tetragonal ordered Hf0.5Zr0.5N in #129, neutral Hf_{Zr}, 32-atom cell
functional: DFT (PBEsol)
density of states within about 0.4 eV of the Fermi level: 0.311 states/eV per atom

rhombohedral AlGa3Zn2O8 in #166
functional: SevenNet-l3i5+D3(BJ) (machine-learned potential)
formation energy: -2.05 eV/atom

(11-20)-oriented hexagonal CaFCl surface in #194, 3.9 Å film
functional: DFT (PBE)
surface energy: 0.28 J/m2

tetragonal CoSr2LiN2 in #136, neutral v_{N}, 24-atom cell, from the pure elements
functional: DFT (PBE)
formation energy: 2.78 eV

fcc elemental ruthenium
functional: DFT (PBEsol)
remark: doubtful
density: 12.56 g/cm³
lab value: Ru (hcp, P63/mmc): density = 12.1 g/cm³

rutile titanium(IV) oxide, neutral v_{Ti}, 24-atom cell
functional: DFT (PBE)
remark: doubtful: the moment doesn't fit the electron count, so bands are partly filled on this k-mesh
net spin moment of the cell: 3.858 μB
largest spin moment on one atom: 0.668 μB

hexagonal SiPb in #186, In_{Pb}, 1 in 18
functional: revTPSS
density of states within about 0.4 eV of the Fermi level: 0.143 states/eV per atom

indium metal, (110)-cut slab, about 13 Å thick
functional: r2SCAN meta-GGA
computed band gap: 0.00 eV

(100)-oriented monoclinic W3Ta2Ti surface in #10, 8.4 Å film
functional: DFT (PBEsol)
density of states within about 0.2 eV of the Fermi level: 1.137 states/eV per atom

cubic trigermanium tetranitride in #220, C_{N}, 1 in 16
functional: DFT (PBE)
net spin moment of the cell: 1 μB
largest spin moment on one atom: 0.365 μB

trigonal Ge2Sc2Se5 in #164, freestanding sheet, 1 layer
functional: HSE06 hybrid DFT
electron affinity: 4.75 eV

cubic Ni4MgCa in #216, Cu_{Ni}, 1 in 16
functional: DFT (PBEsol)
density of states within about 0.4 eV of the Fermi level: 0.864 states/eV per atom

HfZrSeS5 in Pm
functional: rev-vdW-DF2
hole mass (harmonic mean over directions): 0.620 m_e

trigonal MoTiWS6 in #156, As_{S} (site 5 of 6), 4.17% As
functional: r²SCAN+D3(BJ)
lattice constant a: 3.231 Å
lattice constant c: 18.00 Å
mean distance from the doped site to its 3 nearest neighbours: 2.531 Å
change in volume per atom: -0.352 %

tetragonal Zn2Ni2SbAs in #99, P_{As}, 1 in 4
functional: DFT (PBEsol)
lattice constant c: 6.845 Å
mean distance from the doped site to its 5 nearest neighbours: 2.329 Å
change in volume per atom: 1.222 %

orthorhombic chromium thiobromide in #59, freestanding sheet, 2 layers
functional: r²SCAN+rVV10
ionization energy: 6.37 eV

orthorhombic NaO4Cl in Cmcm, neutral Na vacancy, 36-atom cell
functional: DFT (PBEsol)
mean outward shift of the defect site's first shell of neighbours: 0.032 Å
largest shift of a host atom: 0.073 Å

orthorhombic CuNiCo in #44
functional: DFT (PBE)
remark: doubtful: it includes the strain energy of another functional's geometry
formation energy: 0.10 eV/atom

(010)-oriented monoclinic AlGaLi2O4 surface in #12, 4.3 Å film
functional: DFT (PBE)
electron affinity: 3.42 eV

(100)-oriented tetragonal NiPtCo surface in #129, 5.3 Å film
functional: DFT (PBEsol)
remark: doubtful
density of states within about 0.2 eV of the Fermi level: 1.447 states/eV per atom
spin polarisation near the Fermi level: -66.50 %
largest spin moment on one atom: 1.867 μB

hexagonal lanthanum trichloride in #176
functional: DFT (PBEsol)
remark: doubtful: it includes the strain energy of another functional's geometry
formation energy: -2.49 eV/atom
lab value: formation enthalpy = -1072 kJ/mol (powder, average of published experimental values)

cubic perovskite barium metatitanate
functional: DFT-LDA
computed band gap: 1.78 eV
lab value: band gap = 3.41 eV (thermal gap from high-temperature equilibrium conductivity (above 600 C), conductivity minimum vs PO2)

rhombohedral ZnMg3Si4N8 in #166
functional: SevenNet-l3i5 (machine-learned potential)
formation energy: -0.79 eV/atom

(001)-oriented orthorhombic distrontium copper trioxide surface in #71, 19.1 Å film
functional: DFT (PBE)
mean distance to the nearest neighbour: 2.158 Å
distance between the film's outermost nuclei: 16.64 Å
shortest distance between two atoms: 1.954 Å

(100)-oriented tetragonal hafnium(IV) oxide surface, 10.8 Å film
functional: DFT (PBEsol)
electron affinity: 2.14 eV
lab value: HfO2 (phase not stated): electron affinity = 2.5 eV

(100)-oriented orthorhombic Ga3N2As surface in #44, 5.1 Å film
functional: DFT (PBEsol)
surface energy: 1.03 J/m2

(100)-oriented orthorhombic AlGa2As3 surface in #44, 6.0 Å film
functional: DFT (PBEsol)
computed band gap: 0.19 eV

titanium monosilicide, (100)-cut slab, about 7 Å thick
functional: DFT (PBEsol)
computed band gap: 0.00 eV

HfZrCl8 in P2
functional: DFT-LDA
computed band gap: 3.48 eV

Mo2S2SeTe in P3m1, Al substituting for Mo (site 4 of 4), 1 in 12
functional: r2SCAN meta-GGA
remark: doubtful
net spin moment of the cell: 0.414 μB
largest spin moment on one atom: 0.148 μB

tungsten(IV) sulfide, neutral W_{S} in a sheet, 36-atom cell
functional: DFT (PBE)
net spin moment of the cell: 2 μB
largest spin moment on one atom: 1.202 μB

NiFe3I4Br4, freestanding sheet
functional: DFT (PBEsol)
remark: doubtful
work function: 4.87 eV